{"formula": "orthorhombic ordered Ge₀.₇₅Si₀.₂₅O₂", "sg": "Pmmm", "case": "Ga-for-Ge substitution (Ga_Ge) (site 1 of 3), substituted fraction x = 1/9", "xc": "r2SCAN meta-GGA", "a [Å]": 2.832, "lattice constant b [Å]": 6.178, "lattice parameter c [Å]": 6.192, "average distance from the dopant site to its 6 nearest neighbors [Å]": 1.922, "ΔV/V (per-atom volumes) [%]": 0.855}
{"formula": "γ-Ge3N4", "sg": "Fd-3m", "case": "C substituting for N, 1 in 16", "xc": "DFT (PBEsol)", "a [Å]": 8.259, "average distance from the dopant site to its 4 nearest neighbors [Å]": 1.988, "ΔV/V (per-atom volumes) [%]": 0.954}
{"formula": "Mg2Cd3Te5", "sg": "Cm", "xc": "r2SCAN meta-GGA", "a [Å]": 7.995, "lattice constant b [Å]": 4.616, "lattice parameter c [Å]": 18.98}
{"formula": "In2Ga3AlSb6", "sg": "P3m1", "case": "Ge substituting for Sb (site 6 of 6), 1 in 18", "xc": "r2SCAN meta-GGA", "a [Å]": 4.421, "lattice parameter c [Å]": 21.71, "average distance from the dopant site to its 4 nearest neighbors [Å]": 2.498, "ΔV/V (per-atom volumes) [%]": -1.328}
{"formula": "trigonal ZrWN₂", "sg": "P3", "case": "Hf-for-Zr substitution (Hf_Zr) (3-fold site), substituted fraction x = 1/9", "xc": "DFT (PBEsol)", "a [Å]": 5.210, "lattice parameter c [Å]": 5.839, "average distance from the dopant site to its 3 nearest neighbors [Å]": 2.093, "ΔV/V (per-atom volumes) [%]": -0.122}
{"formula": "trigonal Si₂CGe", "sg": "P3m1", "case": "P-for-Si substitution (P_Si) (3-fold site), substituted fraction x = 1/18", "xc": "r2SCAN meta-GGA", "a [Å]": 3.485, "lattice parameter c [Å]": 5.881, "ΔV/V (per-atom volumes) [%]": 1.827}
{"formula": "rhombohedral Al₂CS", "sg": "R3̄m", "xc": "DFT (PBE)", "a [Å]": 3.209, "lattice parameter c [Å]": 16.49, "mass per unit volume [g/cc]": 3.323, "⟨dNN⟩ [Å]": 2.222, "smallest interatomic separation [Å]": 2.121}
{"formula": "NiAs-type CrTe", "sg": "P6₃/mmc", "case": "I-for-Te substitution (I_Te), 8.33% I-doped", "xc": "DFT (PBEsol)", "a [Å]": 4.058, "lattice parameter c [Å]": 6.000, "average distance from the dopant site to its 6 nearest neighbors [Å]": 2.864, "ΔV/V (per-atom volumes) [%]": 1.684}
{"formula": "tetragonal YNi₂Si₂", "sg": "I4/mmm", "case": "In-for-Si substitution (In_Si), substituted fraction x = 1/10", "xc": "DFT (PBEsol)", "a [Å]": 3.988, "lattice parameter c [Å]": 9.456, "average distance from the dopant site to its 5 nearest neighbors [Å]": 2.536, "ΔV/V (per-atom volumes) [%]": 3.337}
{"formula": "Cd3S2Se", "sg": "P3m1", "case": "Cl substituting for Se (site 2 of 2), 16.7% Cl", "xc": "DFT (PBEsol)", "a [Å]": 4.190, "lattice parameter c [Å]": 20.64, "average distance from the dopant site to its 4 nearest neighbors [Å]": 2.749, "ΔV/V (per-atom volumes) [%]": 0.958}
{"formula": "TiN", "case": "Nb-for-Ti substitution (Nb_Ti), substituted fraction x = 1/16", "xc": "DFT (PBE)", "a [Å]": 4.261, "average distance from the dopant site to its 6 nearest neighbors [Å]": 2.171, "ΔV/V (per-atom volumes) [%]": 0.872}
{"formula": "tetragonal Na₃AsSe₄", "sg": "P4̄2₁c", "xc": "DFT (PBE)", "a [Å]": 7.427, "lattice parameter c [Å]": 7.475, "mass per unit volume [g/cc]": 3.703, "⟨dNN⟩ [Å]": 2.613, "smallest interatomic separation [Å]": 2.363}
{"formula": "HfPdSi", "sg": "Pnma", "measured": "a = 6.57, b = 3.874, c = 7.565 Å (diffraction, on the paper's own axes)", "xc": "r2SCAN meta-GGA", "a [Å]": 6.564, "lattice constant b [Å]": 3.869, "lattice parameter c [Å]": 7.554, "mass per unit volume [g/cc]": 10.84, "⟨dNN⟩ [Å]": 2.561, "smallest interatomic separation [Å]": 2.479}
{"formula": "trigonal GaSc₂N₃", "sg": "P3̄m1", "case": "Sn-for-Ga substitution (Sn_Ga), substituted fraction x = 1/4", "xc": "DFT (PBE)", "a [Å]": 3.169, "lattice parameter c [Å]": 7.702, "average distance from the dopant site to its 6 nearest neighbors [Å]": 2.215, "ΔV/V (per-atom volumes) [%]": 2.016}
{"formula": "cubic ordered Al₀.₇₅Ga₀.₂₅As", "sg": "P4̄3m", "xc": "DFT (PBEsol)", "a [Å]": 5.686}
{"formula": "cubic VGe₃", "sg": "Pm3̄n", "case": "Hf-for-vanadium substitution (Hf_V), 25% Hf-doped", "xc": "DFT (PBEsol)", "a [Å]": 5.079, "average distance from the dopant site to its 12 nearest neighbors [Å]": 2.910, "ΔV/V (per-atom volumes) [%]": 3.894}